Within r2SCAN, of the electrons alone, at long wavelengths, monoclinic Ca5MgP4 (No. 6) is found to have a birefringence of 0.065 and a refractive index n of 2.564. Within HSE, trigonal BiGaTeO6 (No. 163) is found to have a calculated lowest direct bandgap of 4.03 eV, a calculated band gap including spin-orbit coupling of 3.11 eV, a theoretical density of 7.23 g/cm³ and an energy relative to the most stable decomposition products of -35 meV per atom. In the lab, BiGaTeO6 (P312) shows a band gap of 3.49 eV (298 K, UV-vis diffuse reflectance).